Calculated properties

## orthorhombic Hf1 N1 Ti3 [Amm2]
r2SCAN results
volumetric mass density: 7.148 g/cm^3
avg. NN distance r<sub>NN</sub>: 2.105 angstrom
a-axis lattice constant: 3.105 angstrom
unit-cell edge length b: 6.961 angstrom
length of lattice vector c: 7.224 angstrom
mean shortest distance from Ti to any other atom: 2.079 angstrom

## WZ GaAs, Sb-for-Ga substitution (Sb<sub>Ga</sub>), 1 out of 18
r2SCAN results
a-axis lattice constant: 4.040 angstrom
length of lattice vector c: 6.619 angstrom
average of the 4 shortest interatomic distances from the doping site: 2.732 angstrom
ΔV/V (per-atom volumes): 2.853 %

## 3R-YCuO<sub>2</sub>, Sb-for-Cu substitution (Sb<sub>Cu</sub>), 1 out of 7
SOGGA11-X results
remark: doubtful
calculated widest band gap in the vicinity of the Fermi level: 2.963 eV
measured: undoped YCuO2 (phase not stated): optical gap 3.5 eV

## CaMg5Pt6 [Cmmm], Pb substituting for Mg (site 2 of 3), 1 in 15
PET-MAD-S 1.6 (machine-learned potential) results
substitution energy: 1.51 eV

## tetragonal As2 Ba1 Ge1 [I-42d]
r2SCAN results
elastic stiffness coefficient c<sub>33</sub>: 45.30 GPa
elastic stiffness coefficient c<sub>44</sub>: 17.32 GPa
polycrystalline Poisson's ratio ν (Hill average): 0.301
longitudinal sound velocity v<sub>l</sub> (polycrystalline): 3.667 km s⁻¹
shear sound speed (polycrystalline): 1.955 km s⁻¹
Debye characteristic temperature from elastic data: 212.8 K

## Au3 In2 Sn1, (010) surface slab, thickness ≈ 8 Å, indices referred to the ordered cell
HSE06 results
remark: doubtful
density of states within about 0.2 eV of the Fermi energy: 0.319 states/eV per atom

## monoclinic Ag2 Si2 Zn1 [C2/m]
r2SCAN results
a-axis lattice constant: 5.512 angstrom
unit-cell edge length b: 7.054 angstrom
length of lattice vector c: 4.751 angstrom
volumetric mass density: 6.245 g/cm^3
avg. NN distance r<sub>NN</sub>: 2.471 angstrom
avg. distance from Ag to its 9 NNs: 2.730 angstrom

## orthorhombic Co1 Ge4 La2 Pt3 [C222], Pd-for-Pt substitution (Pd<sub>Pt</sub>) (4-fold site), 1 out of 9
HISS results
density of states within about 0.4 eV of the Fermi energy: 0.351 states/eV per atom
degree of spin polarisation around E<sub>F</sub>: -4.62 %
total spin magnetic moment of the cell: 5.9 μB
largest on-site spin moment: 1.937 μB

## tetragonal Co1 Ir2 [I4/mmm]
PBEsol results
magnetic moment per atom: 0.42 Bohr magnetons per atom

## trigonal Hf2 S5 Se3 Zr2 [P3m1]
r2SCAN+D3(BJ) results
a-axis lattice constant: 3.693 angstrom
length of lattice vector c: 23.96 angstrom

## tetragonal Au4 Ni1 [I4/m], (110) face, 8.9 Å slab
AM05 results
remark: doubtful: it includes the strain energy of another functional's geometry
surface formation energy: 1.59 J/m^2

## hexagonal In3 Rh2 Sc3 [P-62m]
r2SCAN results
a-axis lattice constant: 7.459 angstrom
length of lattice vector c: 3.270 angstrom
volumetric mass density: 7.221 g/cm^3
avg. NN distance r<sub>NN</sub>: 2.824 angstrom
shortest interatomic distance: 2.767 angstrom

## tetragonal As1 In1 [P4<sub>2</sub>/mnm], (001) face, 6.5 Å slab
r2SCAN results
surface formation energy: 0.57 J/m^2
measured: As1 In1 (F-43m): surface energy 0.43 J/m² (single crystal, (110) face, indentation)

## tetragonal Ba1 Ca4 Zn1 [P4/mmm], (110) face, 8.1 Å slab
PBEsol results
remark: doubtful
density of states within about 0.2 eV of the Fermi energy: 1.268 states/eV per atom

## tetragonal Al1 Cu1 Ga4 [I4/mcm]
HSE06 results
remark: doubtful: it includes the strain energy of another functional's geometry
E<sub>f</sub>: -0.02 eV per atom

## orthorhombic Cd1 Hg4 S2 Se3 [Imm2], (100) face, 8.5 Å slab
r2SCAN+D3(BJ) results
remark: doubtful: it includes the strain energy of another functional's geometry
surface formation energy: 0.34 J/m^2

## monoclinic Al3 As5 Ga4 P2 [Cm], neutral As vacancy (V<sub>As</sub>) (site 5 of 5), 42-atom supercell, referenced to the pure elements
r2SCAN results
ΔE<sub>f</sub>: 4.34 eV

## tetragonal Pd5 Si1 Y1 [P4/mmm]
HSE06 results
density of states within about 0.4 eV of the Fermi energy: 0.134 states/eV per atom

## tetragonal Co1 Cu3 Ni1 [I4mm]
HSE06 results
remark: doubtful: the cells may be in different spin or electronic states, so their differences needn't come from the stated change
density of states within about 0.2 eV of the Fermi energy: 0.346 states/eV per atom
degree of spin polarisation around E<sub>F</sub>: -37.40 %
largest on-site spin moment: 2.176 μB

## tetragonal Al1 Ca2 Ge3 Pd4 [P-4m2], neutral Pd vacancy (V<sub>Pd</sub>) (site 3 of 3), 30-atom supercell
HSE06 results
density of states within about 0.4 eV of the Fermi energy: 0.410 states/eV per atom

## orthorhombic Rh5 Ti1 [Cmmm]
PET-OMAD-S (machine-learned potential) results
Hill-averaged shear modulus G<sub>H</sub>: 146.3 GPa
Hill-averaged Young's modulus: 367.0 GPa
polycrystalline Poisson's ratio ν (Hill average): 0.255
longitudinal sound velocity v<sub>l</sub> (polycrystalline): 6.239 km s⁻¹
shear sound speed (polycrystalline): 3.580 km s⁻¹
Debye characteristic temperature from elastic data: 495.5 K

## monoclinic Cd9 Se8 Sn1 [Cm], mid pair
PBEsol results
E<sub>int</sub> of the pair (< 0 for attraction): -0.487 eV

## NiSi [P4/mmm], (101) surface, 10.1 Å film
PBEsol results
calculated E<sub>g</sub>: 0.00 eV
measured: bulk NiSi (Pnma): band gap 0 eV (a metal, no gap)

## Ba1 F4 Mg1, (010) surface slab, ≈7-Å-thick layer
HISS results
ionization potential (IP): 10.71 eV

## Cs2TeCl4I2 [I4/mmm], (101) surface, 6.3 Å film
HISS+SOC results
EA: 3.46 eV

## orthorhombic ordered Ge<sub>0.5</sub>Si<sub>0.5</sub>O<sub>2</sub> [Pmmm]
r2SCAN results
orientationally averaged effective hole mass (harmonic average): 1.307 m0

## orthorhombic C2 U1 W1 [Pnma]
PET-OMat-S (machine-learned potential) results
E<sub>f</sub>: -0.39 eV per atom

## tetragonal As1 Sb1 U1 [P4/nmm], La-for-U substitution (La<sub>U</sub>), 1 out of 8
PBEsol+SOC results
density of states within about 0.4 eV of the Fermi energy: 1.355 states/eV per atom
total spin magnetic moment of the cell: 1.696 μB
largest on-site spin moment: 1.343 μB
maximum absolute local orbital moment: 2.134 μB

## monoclinic Ni1 Pt1 S4 [P2/m], free-standing 2D crystal, 1L nanosheet
rev-vdW-DF2 results
ionization potential (IP): 6.31 eV

## tetragonal Al1 Co1 Y2 [P4/mmm], (110) face, 9.6 Å slab
r2SCAN results
E<sub>vac</sub> − E<sub>F</sub>: 3.63 eV

## cubic Hf1 Ir1 Mo1 Zr1 [F-43m], neutral Ir vacancy (V<sub>Ir</sub>), 32-atom supercell, referenced to the pure elements
r2SCAN+SOC results
remark: doubtful: it includes the strain energy of another functional's geometry
ΔE<sub>f</sub>: 4.47 eV

## Sc2CF2 [R-3m], sheet, 2 layers
rev-vdW-DF2 results
EA: 4.18 eV